Mn2Ba2CsF11 in I4/mmm, tetragonal by HSE → largest magnitude of the magnetisation integrated over one Mn-centred atomic sphere 3.29 Bohr magnetons
GaMn6HfGe5 in P6mm, hexagonal by r²SCAN (remark: metallic, and in good metals electrons carry most of the heat) → B/G 1.48, longitudinal wave speed cL 5.67 km/s, shear-wave speed cs 3.38 km/s, average sound speed v_avg 3.74 km/s, Debye temperature 461 K, minimum lattice thermal conductivity 1.2 W/(m·K)
Sn2PdSrGe in I4mm, tetragonal by r²SCAN → imaginary part of the interband dielectric function at 0.5 eV 72, imaginary part of the interband dielectric function at 0.75 eV 48, imaginary part of the interband dielectric function at 1 eV 35, imaginary part of the interband dielectric function at 1.25 eV 17, imaginary part of the interband dielectric function at 1.5 eV 15, imaginary part of the interband dielectric function at 2 eV 23
Rh9MnSc2 in P4/mmm, tetragonal by r²SCAN → principal component of the electric field gradient at the scandium site 0.04 ×10²¹ V/m², Sc quadrupolar asymmetry parameter ηQ 0.90, absolute value of the nuclear quadrupole coupling constant of scandium 0.225 MHz, highest zero-field quadrupole resonance frequency of the Sc nuclei 0.044 MHz, principal component of the electric field gradient at the manganese site 0.32 ×10²¹ V/m², Mn quadrupolar asymmetry parameter ηQ 0.69
Tm2CaS4 in Pnma, orthorhombic by r²SCAN → NN Tm–S separation 2.67 angstrom, NN Ca–S separation 2.86 angstrom
W2Sc2C3 in C2/m, monoclinic by r²SCAN → average Bader volume of Sc 9.7 Å3, average Bader volume of W 16.8 Å3, average Bader volume of C 12.5 Å3
Cs2Ce2Se5 in Cmce by r²SCAN+rVV10 → heat of formation -1.78 eV atom⁻¹
YI4 in C2/m, monoclinic by r²SCAN+rVV10 → number of electrons in occupied 4d states per Y atom 1.8, number of electrons in occupied 5p states per I atom 5.2, centre of gravity of the occupied I 5p states with respect to the top of the valence band -1.66 eV
Mg6NiBi2 in P-62m by r²SCAN → worst-axis resistivity scaling figure of merit ρ0 × λ 428 ×10⁻¹⁶ Ω m²
Pt5Mg2B in I4mm, tetragonal by r²SCAN → R at λ = 450 nm 52 %, R at λ = 550 nm 60 %, R at λ = 633 nm 59 %, R at λ = 650 nm 59 %
Er2CI2 in P-3m1 by r²SCAN+rVV10 shifted to the HSE06 gap → static refractive index n(0) 2.78, ion-clamped dielectric constant 7.74, n(589 nm) 2.71, long-wavelength Δn 0.291, birefringence (λ = 589 nm) 0.127, direct absorption onset at α = 1 μm⁻¹ 1.62 eV
MoNaCs2Cl6 double perovskite in Fm-3m, cubic by r²SCAN+U+rVV10 → ⟨μ_spin(Mo)⟩ including induced moments 3 Bohr magnetons
Pd12TiMg3 in P4/mmm, tetragonal by r²SCAN (remark: metallic, and in good metals electrons carry most of the heat) → B/G 3.21, longitudinal wave speed cL 4.73 km/s, shear-wave speed cs 2.22 km/s, average sound speed v_avg 2.50 km/s, Debye temperature 301 K, minimum lattice thermal conductivity 0.84 W/(m·K)
Mo2P4O15 in P2_1, monoclinic by r²SCAN+U shifted to the HSE06 gap → direct absorption onset at α = 1 μm⁻¹ 3.31 eV, theoretical absorption edge offset above Eg 0.01 eV, direct absorption onset at α = 10 μm⁻¹ 4.82 eV, α at 589 nm (direct transitions only) 0.00 per μm, photovoltaic efficiency limit of a 0.5 μm film from direct optical transitions 1.2 %
Ga5AuTe8 in P-42m, tetragonal by r²SCAN+rVV10 → centre of gravity of the occupied Te 5s states with respect to the top of the valence band -11.54 eV, number of electrons in occupied 5p states per Te atom 4.2, centre of gravity of the occupied Te 5p states with respect to the top of the valence band -3.12 eV
Cs3TlCe2S6 in C2/m by r²SCAN+rVV10 → E_hull 34 meV/atom, cohesive energy 4.32 eV atom⁻¹, calculated density 4.75 g/cm³, DFT+SOC formation energy -1.657 eV atom⁻¹
InTlSiS4 in Pnma, orthorhombic by r²SCAN+rVV10 → average volume per atom 26.4 Å³ per atom; vs measured: volume = 26.02 Å³/atom (diffraction)
Sr2PtSn in P21/m by r²SCAN → worst-axis resistivity scaling figure of merit ρ0 × λ 208 ×10⁻¹⁶ Ω m²
fluorite-type ytterbium(II) hydride by r²SCAN → average partial charge on ytterbium by Bader partitioning 1.54 e, average partial charge on hydrogen by Bader partitioning -0.77 e
Al5NiSc in P4/mmm, tetragonal by r²SCAN → number of electrons in occupied 3d states per Sc atom 2.2, centroid of the occupied Sc 3d PDOS (EF = 0) -2.32 eV, number of electrons in occupied 3d states per Ni atom 8.9, centroid of the occupied Ni 3d PDOS (EF = 0) -2.99 eV, number of electrons in occupied 3p states per Al atom 2.2, centroid of the occupied Al 3p PDOS (EF = 0) -3.88 eV
GaIr2B2 in I4/mmm, tetragonal by r²SCAN → heat of formation -0.31 eV atom⁻¹
CdLaCsS3 in Cmcm, orthorhombic by r²SCAN+rVV10 → average partial charge on cesium by Bader partitioning 0.83 e, average partial charge on lanthanum by Bader partitioning 1.92 e, average partial charge on cadmium by Bader partitioning 0.78 e, average partial charge on sulfur by Bader partitioning -1.17 e
Hf2N2S in Immm, orthorhombic by r²SCAN shifted to the HSE06 gap → static refractive index n(0) 2.58, ion-clamped dielectric constant 6.65, n(589 nm) 2.71, long-wavelength Δn 0.323, birefringence (λ = 589 nm) 0.398, Abbe number 15
strontium tetrafluoroborate (Sr(BF4)2) in C2/m, monoclinic by r²SCAN → NN B–F separation 1.39 angstrom, NN Sr–F separation 2.51 angstrom
InMoO4 in P-3m1 by r²SCAN+U → principal component of the electric field gradient at the molybdenum site 1.29 ×10²¹ V/m², Mo quadrupolar asymmetry parameter ηQ 0.00, absolute value of the nuclear quadrupole coupling constant of molybdenum 0.684 MHz, highest zero-field quadrupole resonance frequency of the Mo nuclei 0.205 MHz
Sn3InIr2Ba2 in Cm, monoclinic by r²SCAN → L* (CIELAB colour) 71, a* 4, CIE 1976 b* coordinate 3, C* (CIELAB color) 5
In4CdMgS8 in R3m, rhombohedral by r²SCAN → mn* parallel to the (001) plane 0.17 m_e, effective electron mass in the c direction 0.15 m_e
V2Al5Ge5 in Cmcm by r²SCAN → electronic density of states at the Fermi level N(EF) 0.29 per eV per atom
Ti5Si in P-62m, hexagonal by r²SCAN → average volume per atom 16.1 Å³ per atom
Tc2Ca6N6H in R-3, rhombohedral by r²SCAN → NN Tc–N separation 1.90 angstrom, NN Ca–N separation 2.40 angstrom, NN Ca–H separation 2.67 angstrom
ZrScCS in P6_3mc, hexagonal by r²SCAN → R at λ = 450 nm 45 %, R at λ = 550 nm 38 %, R at λ = 633 nm 34 %, R at λ = 650 nm 34 %
AuPdTeO6 in C2/c, monoclinic by r²SCAN shifted to the HSE06 gap → static refractive index n(0) 3.21, ion-clamped dielectric constant 10.3, n(589 nm) 2.01, long-wavelength Δn 0.920, birefringence (λ = 589 nm) 2.295, direct absorption onset at α = 1 μm⁻¹ 1.54 eV